CaMnSi$_2$O$_6$ [R-3], -2% uniaxial deformation along [11-20] by SevenNet-l3i5 (machine-learned potential) -> wavenumber of the lowest-lying optical phonon at the Brillouin zone centre (negative if imaginary) 117.9 cm-1
Ta2NbPtS8 [Pmm2] by DFT (LDA) -> computed band gap E$_g$ 0.00 eV
Mg$_2$CdZn$_3$S$_6$ [P3m1] by DFT-PBEsol -> formation energy per atom -0.85 eV/atom
ZrPdAgSn [F-43m] by DFT-PBEsol -> density of electronic states g(E) within roughly 0.2 eV on either side of the Fermi level 0.376 states/eV per atom, avg. Fermi velocity v$_F$ 6.182 10⁵ m/s, C$_{11}$ 139.4 GPa, C$_{12}$ 139.1 GPa, C$_{44}$ 63.29 GPa
WNbGe2 [P-6m2] by PET-OMAD-S (machine-learned potential) (remark: without LO-TO splitting) -> ω$_{max}$(Γ) 305 cm-1
Pb$_4$S$_2$SeTe [C2/m] by DFT-HSE06 -> computed direct gap E$_g$,dir 0.955 eV
VRuBi [F-43m] by DFT-PBEsol -> bulk modulus K 159 GPa
zirconium trisulfide [P2$_1$/m] by HSE06+D3(BJ) -> computed band gap E$_g$ 2.00 eV [lab value: optical gap = 2.08 eV (ZrSe3 type, single crystal, indirect exciton gap, E perpendicular to b, optical absorption)]
TiTaN$_2$ [Pmmn] by PET-OMat-S (machine-learned potential) -> VRH shear modulus G 143.6 GPa, Young's modulus (Voigt–Reuss–Hill average) 370.1 GPa, Poisson's ratio (Voigt–Reuss–Hill average) 0.289, longitudinal sound speed in the polycrystalline material 6.787 km s⁻¹, isotropic aggregate V$_S$ 3.700 km s⁻¹, θ$_D$ from elastic constants 567.2 K
Mg$_5$ZnSe$_6$ [Cm] by WC -> volume 26.1 Å³/atom
tin(II) iodide [P3m1] by r2SCAN+rVV10 -> volume 40.7 Å³/atom
GeSi$_3$ [P-4m2], 2 GPa by Tersoff (force field) -> volume 20.2 Å³/atom
TaWNb2C4 [Pmm2], on the lattice of TaWMo2C4 by DFT-r2SCAN -> electrical resistivity at 300 K 50.2 μΩ cm
Ag3In [I4/mmm] by DFT-HSE06 -> volume 18.7 Å³/atom [lab value: Ag3In (Pm-3m): volume = 17.79 Å³/atom (diffraction)]
Ru$_2$HfGe$_2$ [I4/mmm] by mBEEF -> density of electronic states g(E) within roughly 0.2 eV on either side of the Fermi level 0.297 states/eV per atom
InScSeTe$_2$ [R-3m], in the BiScSeTe$_2$ lattice by r2SCAN+rVV10 (remark: without LO-TO splitting) -> ω$_{max}$(Γ) 244 cm-1
ScZrTi$_2$Bi$_2$ [I4mm] by MACE-MPA-0 (machine-learned potential) -> formation energy per atom -0.35 eV/atom
IrRhP$_2$S$_2$ [P2$_1$] by MACE-MPA-0 (machine-learned potential) -> volume 15.7 Å³/atom
Cd$_4$HgSTe$_4$ [R3m] by DFT-HSE06 -> conduction-band effective mass 0.08 mₑ
Hf$_2$SnSSe$_5$ [Cm], +2% uniaxial deformation along [010] by r2SCAN+D3(BJ) -> energy relative to the unstrained structure 3.235 meV atom⁻¹, σ$_{uniaxial}$ (tensile > 0) 2.009 GPa
Mg$_2$Cd$_2$HgSe$_5$ [Imm2] by MACE-MPA-0 (machine-learned potential) -> volume 29.1 Å³/atom
HgZn$_4$S$_5$ [I-4m2] by AM05 -> directionally averaged hole effective mass (harmonic mean) 0.346 mₑ
HfSeTe [P3m1], at 3 GPa by optB88-vdW -> computed band gap E$_g$ 0.00 eV
Rh$_3$Si [I4/mcm] by DFT-HSE06 -> computed band gap E$_g$ 0.00 eV